Calculated properties

Measurements on Zn2GeO4 (R-3) find a band gap of 4.4 eV (powder, diffuse reflectance). Zn2GeO4 (R-3) was studied in HSE, where its theoretical electronic band gap equals 4.0 eV. Within r²SCAN, CPTa2 (P63/mmc, #194) is found to have a mean atomic volume of 13 A^3/atom. Within r2SCAN, with independent particles, Hf2InPt4Sn (P-3m1, #164) is found to have an extinction coefficient k of the film at 193 nm of 2.14, a Re(ñ) of the film at 193 nm of 1.83 and a layer thickness d (OD = 3, λ = 193 nm) of 50 nm. Cr2Ti2O7 (P-1) was studied in r2SCAN+U, where its G-modulus equals 106 GPa and its Young's modulus equals 269 GPa. Li2CuO2 (Immm) (temperature: 300) was studied in Boltzmann equation in PET-MAD, on a structure that the potential relaxed and DFT didn't, where its average κ_L at 300 K (MLIP, BTE) equals 14.85 W/m-K, its phonon thermal conductivity in the direction of highest conductivity at 300 K from Boltzmann transport calculations with an ML potential equals 19.85 W/m-K, its lattice thermal conductivity along the least conductive direction at 300 K (BTE, machine-learned potential) equals 11.64 W/m-K, its MLIP-based Boltzmann-transport lattice thermal conductivity anisotropy (highest/lowest direction) at 300 K equals 1.71, its mean lattice contribution to the thermal conductivity at 300 K with all elements monoisotopic (Boltzmann equation, machine-learnt potential) equals 15.20 W/m-K and its average phonon linewidth-to-frequency ratio at 300 K from the Boltzmann transport equation with a machine-learned interatomic potential equals 1.97 %. Within r²SCAN, Hf3Al3C5 (P63/mmc) is found to have a heat of formation of -0.7 eV atom⁻¹. the CsKRbSb (311) surface (F-43m, #216) was studied in r2SCAN+rVV10 (remark: may be polar), where its specific surface energy equals 0.4 J/m². Within r²SCAN, B2BaIr2 (I4/mmm, #139) is found to have a bulk modulus K of 109 GPa. Within r2SCAN+rVV10, In3Te3Tl (Pnnm, #58) is found to have a crystal density of 6.78 g cm⁻³, a signed distance to the hull of all other phases (positive above) of -25 meV/atom and a cohesive energy (E_coh) of 2.97 eV atom⁻¹. Hf2N3Y (I4/mmm, #139) was studied in r²SCAN, where its G-modulus equals 169 GPa and its Young's modulus equals 410 GPa. Within r²SCAN, AgO2Y (P63/mmc, #194) is found to have a crystal density of 5.76 g cm⁻³, a signed distance to the hull of all other phases (positive above) of -6 meV/atom and a cohesive energy (E_coh) of 5.65 eV atom⁻¹. Bi2MoO6 (Pca21, #29) was studied in r2SCAN with independent particles and HSE06's gap, where absorption reaches 1 per μm (remark: 0.33 eV above the gap), where its photon energy at α = 1 × 10⁴ cm⁻¹ equals 3.54 eV. Within r²SCAN, Se3Te3 (R3, #146) (carriers: holes, per-atom: 0.1) is found to have a r2SCAN-calculated critical temperature for superconductivity at a hole doping level of 0.1 per atom of 10.0 K, an anisotropic T_c at a doping of 0.1 holes per atom (r2SCAN) of 10.1 K, a λ (r2SCAN, 0.1 holes/atom) of 1.49 and a r2SCAN logarithmically averaged phonon energy ħω_log at a doping of 0.1 holes per atom of 6.9 meV. Within r²SCAN, Al3FGe3O12Tl4 (P-43n, #218) is found to have a bulk modulus K of 64 GPa. NiO5Te2 (C2/c, #15) was studied in r2SCAN+U, where its net magnetic moment μ equals 0.0 μB/atom. Within HSE, Ba2Na3NbP4 (Cmc21, #36) is found to have a net magnetic moment μ of 0.0 μB/atom. Within r2SCAN+rVV10, diphosphorus triselenide (P21/c, #14) is found to have a net magnetic moment μ of 0.0 μB/atom. C9Co6Te8 (P-3m1, #164) was studied in r²SCAN, where its heat of formation equals 0.0 eV atom⁻¹. Within r2SCAN+U, Ac2MnO4 (P42/ncm, #138) is found to have a mean atomic volume of 16 A^3/atom. MgZr2 (R-3m, #166) was studied in r²SCAN, where its resistivity ρ at 300 K equals 58 uOhm cm. Al2As3Ga (P63mc, #186) was studied in r2SCAN+rVV10, where its mean atomic volume equals 23 A^3/atom. Experiment gives AgBr (Fm-3m) a band gap of 2.68 eV. Within DD-RSH-CAM with spin-orbit coupling, AgBr (P4/nmm) is found to have a theoretical electronic band gap of 3.2 eV. MoN4Si2 (P63/mmc, #194) was studied in MPB, on r2SCAN+rVV10 with the gap of HSE06, where its minimum pitch between two waveguides at 1550 nm equals 1292 nm. Within r²SCAN, AlN8Zr6 (P3m1, #156) is found to have a width of the transparency window above the lowest plasmon of 0.00 eV, a width of the energy window where the principal components of Re ε differ in sign of 0.66 eV, a C* value in CIELAB colour space of 28, a CIE L* of 59, a CIELAB red–green component of 21 and a color coordinate b* of 19. Within r²SCAN, CaPb5 (P4/mmm, #123) is found to have a bulk modulus K of 43 GPa. SbAsTe3 (R3m) (temperature: 600, bands: hse06, carriers: holes, doping: 19) was studied in phonons at Γ and the response to a field (r2SCAN+rVV10), where its low-frequency dielectric constant used as input to AMSET equals 404.3 and its effective phonon energy for polar optical scattering equals 18 meV. Within HSE, Al2O5Pb (Cmcm, #63) is found to have a mean atomic volume of 12 A^3/atom. the IrO4Rh (211) surface (P-421m, #113) was studied in r²SCAN, where its specific surface energy equals 2.0 J/m². Within r²SCAN, the anti-K2NiF4-type Bi2Ca4O (001) surface is found to have a specific surface energy of 0.4 J/m². Within r²SCAN, B4CoEr (Pbam, #55) (remark: 4f moments left out) is found to have a largest local moment of 0.86 μB, a μ_0M of 0.00 T, an absolute spin polarisation at the Fermi level of 0.00 % and a ferromagnetic stabilization energy relative to the lowest competing magnetic order of -25 meV per magnetic atom. Within ensemble Monte Carlo (on r2SCAN's valleys corrected by HSE06), AgHgInS3SeZn (P2221, #17) is found to have a relative decrease in electron velocity between the peak-velocity field and twice that field of 28 %, a maximum electron drift velocity of 1.86 10⁷ cm/s, an electric field to reach 90% of the maximum electron drift velocity of 26 kV/cm, an electron mobility parallel to the electric field (Monte Carlo) of 730 cm² V⁻¹ s⁻¹, an electric field at peak electron drift velocity of 35 kV/cm and an average energy per electron in an electric field of 100 kV/cm of 1.004 eV. Within r²SCAN, AlB8Mg2Ti (Pmmm, #47) is found to have a bulk modulus K of 187 GPa.